{"formula": "manganese germanium nitride", "sg": "P6_3/mmc", "xc": "GGA-PBEsol", "transverse acoustic velocity vT in polycrystalline form [km s⁻¹]": 4.068, "Debye temperature from elastic constants [K]": 616.5}
{"formula": "C12H16CdN2O8", "sg": "C2/m", "case": "P = 4.5 GPa", "xc": "HSE06+D3(BJ)", "calculated VBM–CBM gap [eV]": 4.48}
{"formula": "Cu3BiSe4", "sg": "I-42m", "xc": "LDA", "E_f [eV per atom]": -0.15}
{"formula": "Ba2MnZn2As2O2", "sg": "I4/mmm", "case": "alternating spin-up and spin-down (110) planes", "xc": "WC", "calculated VBM–CBM gap [eV]": 0.00}
{"formula": "Sb3Cl14Br", "sg": "I4/m", "xc": "r²SCAN", "E_f [eV per atom]": -0.74}
{"formula": "La3Rh4Ga4", "sg": "Immm", "xc": "GGA-PBEsol", "mean density of states in a window of roughly ±0.4 eV centred on EF [states/eV per atom]": 0.669}
{"formula": "WSn2S4Se2", "sg": "P3m1", "xc": "r²SCAN+D3(BJ)", "E_f [eV per atom]": -0.33}
{"formula": "HfFeIr2", "sg": "P4/mmm", "xc": "RPA@PBEsol", "remark": "doubtful: it includes the strain energy of another functional's geometry", "E_f [eV per atom]": -0.58}
{"formula": "Pd6S", "sg": "R-3m", "xc": "RPA@r²SCAN", "E_f [eV per atom]": 0.01}
{"formula": "La5InSe4", "sg": "I4/m", "xc": "SG4", "atomic volume [Å3/atom]": 28.4}
{"formula": "HfZrTiSiO8", "sg": "I-4", "xc": "GGA-PBEsol", "E_f [eV per atom]": -3.24}
{"formula": "In2TeS4", "sg": "C2/m", "xc": "HSE06+D3", "bulk modulus B0 [GPa]": 13}
{"formula": "RuNi3Co2", "sg": "P3m1", "xc": "BLYP", "net spin moment [μ_B/atom]": 0.74}
{"formula": "CsK2Ag3C6", "sg": "C2/m", "xc": "r²SCAN+rVV10", "harmonic mean of the directional hole effective masses [m0]": 1.026}
{"formula": "SnSeTe", "sg": "C2/m", "xc": "GGA-PBEsol", "remark": "doubtful: the average over energy may be far from the value at the Fermi level itself, and can even change the other way", "mean density of states in a window of roughly ±0.2 eV centred on EF [states/eV per atom]": 0.443}
{"formula": "B2CSe", "sg": "I-42d", "case": "lattice fixed to that of B2CS", "xc": "r²SCAN", "harmonic mean of the directional hole effective masses [m0]": 0.324}
{"formula": "2H-WSe2", "sg": "P63/mmc", "xc": "r²SCAN+rVV10", "harmonic mean of the directional hole effective masses [m0]": 0.828, "measured": "WSe2 (1H monolayer, P63/mmc): hole mass 0.4 m_e (monolayer, doped, scanning SET compressibility)"}
{"formula": "Mg4Sn4TeSSe6", "sg": "Cm", "case": "on the lattice of Mg4Zn4TeSSe6", "xc": "GGA-PBEsol", "remark": "doubtful: the gap is so narrow that the bands may be inverted", "harmonic mean of the directional hole effective masses [m0]": 0.618}
{"formula": "Sc4Ni", "sg": "I4/m", "xc": "GGA-PBEsol", "E_f [eV per atom]": -0.18}
{"formula": "WCo3", "sg": "P4/mmm", "xc": "GGA-PBEsol", "mean density of states in a window of roughly ±0.2 eV centred on EF [states/eV per atom]": 0.994, "electron spin polarization in an energy window around EF [%]": -39.79, "largest local magnetic moment (spin contribution) [μ_B]": 1.771}
{"formula": "Ag3BiSe4", "sg": "Pc", "xc": "r²SCAN", "atomic volume [Å3/atom]": 28.1}
{"formula": "Hf3SnO8", "sg": "R-3m", "xc": "GGA-PBEsol", "calculated VBM–CBM gap [eV]": 2.73}
{"formula": "ReMoS4", "case": "2D form", "xc": "rSCAN", "mean density of states in a window of roughly ±0.2 eV centred on EF [states/eV per atom]": 0.592}
{"formula": "Tl2SnF2Cl4", "sg": "C2/m", "case": "under biaxial strain of -2% in the (001) plane", "xc": "rev-vdW-DF2", "harmonic mean of the directional hole effective masses [m0]": 0.810, "E_strained − E_unstrained [meV per atom]": 1.683, "⟨σ∥⟩ (tension positive) [GPa]": -0.430}
{"formula": "TaMoAsP", "sg": "Imm2", "case": "[100] axis strained by +1.5%, remaining dimensions unchanged", "xc": "GGA-PBEsol", "mean density of states in a window of roughly ±0.2 eV centred on EF [states/eV per atom]": 0.385, "Fermi velocity averaged over the Fermi surface [10⁵ m/s]": 4.805, "E_strained − E_unstrained [meV per atom]": 3.822, "σ_uniaxial (tensile > 0) [GPa]": 5.270}
{"formula": "CdLaAu2Zn2", "sg": "P-3m1", "case": "under uniaxial strain of +1.5% in the [11-20] direction", "xc": "SevenNet-0 (machine-learned potential)", "atomic volume [Å3/atom]": 21.2}
{"formula": "TiSnN2H2", "sg": "P4mm", "xc": "MACE-MPA-0 (machine-learned potential)", "E_f [eV per atom]": 0.01}
{"formula": "Mn2Co3Si", "sg": "Cmmm", "case": "ε_biax = +3% in the (001) plane, all other strains zero", "xc": "GGA-PBEsol", "mean density of states in a window of roughly ±0.4 eV centred on EF [states/eV per atom]": 0.685, "electron spin polarization in an energy window around EF [%]": 57.63, "largest local magnetic moment (spin contribution) [μ_B]": 3.016, "E_strained − E_unstrained [meV per atom]": 29.34, "⟨σ∥⟩ (tension positive) [GPa]": 13.29}
{"formula": "B2 PtAl", "xc": "AM05+SOC", "bulk modulus B0 [GPa]": 203}
{"formula": "Cd5HgSTe5", "sg": "Pmm2", "xc": "r²SCAN", "calculated smallest valence-to-conduction band gap at the same k-point [eV]": 0.716}
{"formula": "Ti4VC2N3", "sg": "R3m", "xc": "PET-OMat-S (machine-learned potential)", "remark": "without LO-TO splitting", "maximum zone-center phonon frequency (no LO-TO splitting) [cm-1]": 690}
{"formula": "Ag2AlGaSe4", "sg": "I-4", "xc": "HSE", "calculated smallest valence-to-conduction band gap at the same k-point [eV]": 1.893, "median optical excitation energy [eV]": 6.240}